Calculations on ullmannite-type PdSbS [P213] with HSE yield a computed band gap of 0.0 eV.
Calculations on a neutral missing O atom (v_O) in ZnAl₂O₄ spinel with r2SCAN+U yield a vacancy-induced change in total magnetic moment of 0.00 μB.
Calculations on the (10-10) surface of CeRu3B2 [P6/mmm] with r²SCAN yield a surface energy γ of 2.3 J m⁻².
With r²SCAN, we obtain for CdGe₂O₅ [P1̄] a STH level depth of 1.92 eV and a self-trapping energy EST of a hole of 0.78 eV.
With r2SCAN+U, we obtain for Sr₂CrO₄ [Immm] a volume per atom of 13 Å^3/atom. As measured, Sr2CrO4 (Pna21) has a volume of 14.80 Å³/atom (diffraction).
With RPBE, we obtain for SmNi2Sb2 [P4/nmm] (remark: +1.15 eV on another face) a ΔE(*H) − ΔE(*CO) (GGA-RPBE) of 0.92 eV.
Calculations on Zn at an interstitial site (Znᵢ) in CdAsP [I2₁2₁2₁] with the study of a defect (r2SCAN, against HSE06's band edges) yield a defect formation enthalpy at mid-gap EF under the growth conditions most favourable to the defect of 1.37 eV and an energy to form the interstitial from its elemental reservoir at a mid-gap Fermi level of 0.76 eV.
Calculations on Sc₂O₂(SO₃) [P2₁/c] with r²SCAN yield a volume per atom of 13 Å^3/atom.
Calculations on a (010) slab of ordered ZnTe₀.₅S₀.₅ [Cm] with RPBE yield an E_ads(H) from RPBE of 1.67 eV.
With r²SCAN, we obtain for a neutral N vacancy in Mg3SbN [Pm-3m] a vacancy-induced change in total magnetic moment of 0.00 μB.
Calculations on ZnIn2SnSb4 [I-42m] with the study of doping limits (r2SCAN, against HSE06's band edges) yield an EC − EF at the n-type doping limit of -0.158 eV and a p-type pinning level E_pin − E_VBM of -0.12 eV.
Calculations on a (010) slab of Nb₄O₅ [Cmmm] (slab: large) with RPBE yield a DFT-RPBE CO adsorption energy of -0.723 eV.
With HSE, we obtain for PrZr6Sb7O24 [P1] (remark: 4f levels left out) a computed Eg (direct) of 3.85 eV and a bandgap calculated with spin–orbit coupling (SOC) of 3.75 eV.
With r²SCAN, we obtain for a (110) slab of NbSi [Pnma] a work function of 4.1 eV.
Calculations on EuOBr [P4/nmm] with r2SCAN+rVV10 yield a formation energy of -2.7 eV atom⁻¹.
With HSE06 with spin-orbit coupling, we obtain for ordered Sb₂Te₂.₅S₀.₅ [Cm] a computed band gap of 0.1 eV.